DFT results

When ordered Sn0.5Ge0.5O2 in #65 is calculated with r2SCAN, the compression modulus is 230 GPa.

We ran LDA on L12 CoNi3 in #221 (biaxially strained by +2.4% in the (001) plane) and found that its softest optical mode frequency at q = 0 (negative if unstable) is 181.1 cm^-1.

We ran r2SCAN on Ag5Hf in #189 and found that its electron-phonon resistivity at 300 K is 22 μΩ-cm.

We ran r2SCAN on ordered Cd0.75Zn0.25Se in #156 (fixed Cd3ZnS4 cell) and found that its calculated bandgap energy is 1.4 eV.

When Ca2CuO3 in Immm (+1.5% uniaxial strain along [001]) is calculated with r2SCAN, the a-axis length is 3.239 Å, the lattice parameter b is 3.761 Å, the c is 12.28 Å, the crystal density is 4.255 g cm⁻³, the average nearest-neighbor distance ⟨dNN⟩ is 2.063 Å and the minimum first-shell distance around O is 1.881 Å. Experiment gives Ca2CuO3 (Immm) a = 3.259, b = 3.779, c = 12.239 Å (diffraction, on the paper's own axes). Experiment gives unstrained Ca2CuO3 (Immm) a density of 4.28 g/cm³ (single crystal, directly measured density).

We ran PBEsol on ordered Sc0.6In0.4N in #71 (remark: doubtful) and found that its total (electronic + ionic) dielectric constant is 45.

We ran MACE-MPA-0 (machine-learned potential) on KLuO2 in P63/mmc and found that its V/N is 16 Å³/atom.

When CdBr2 in P3m1 is calculated with PET-OMAD-S+D3(BJ) (machine-learned potential), the V/N is 27 Å³/atom.